Zr3VN4 in Pm-3m, +0.5% biaxial strain in the (001) plane by PBE => volume 11.6 Å3/atom
Bi2 Zn1 in I4/mmm by LDA => volume 25.0 Å3/atom
ReRu in Pm-3m by PBEsol => volume 14.2 Å3/atom
SiSn in Cm by PBE => volume 28.0 Å3/atom
C8 Si7 Zr1 in P3m1 by PBE => volume 11.2 Å3/atom
Cr1 Nb2 Se4 in C2/m by BLYP (remark: doubtful) => volume 20.6 Å3/atom; vs measured: volume 19.17 Å³/atom (diffraction)
Co6 Cu1 Rh1 Ta4 in Cm, biaxial ε∥ = -0.8%, (100) plane by PBEsol => volume 12.6 Å3/atom
wurtzite CdS in P63mc, -1.6% uniaxial strain along [11-20] by SevenNet-l3i5 (machine-learned potential) => volume 26.1 Å3/atom; vs measured: unstrained CdS (P63mc): volume 25.12 Å³/atom (diffraction)
Ge2 Si1 Sn3 in Cm, uniaxial strain ε = -2.4% along [100] by PBEsol => volume 27.5 Å3/atom
Hf2 O8 Si1 Sn1 in Cmm2, biaxial ε∥ = +0.75%, (010) plane by MACE-MPA-0 (machine-learned potential) => volume 11.5 Å3/atom
WNb2 in Fmmm by PBEsol => volume 16.8 Å3/atom
alpha-quartz GeO2 in P3221 by PBEsol => volume 13.6 Å3/atom; vs measured: volume 13.53 Å³/atom (diffraction)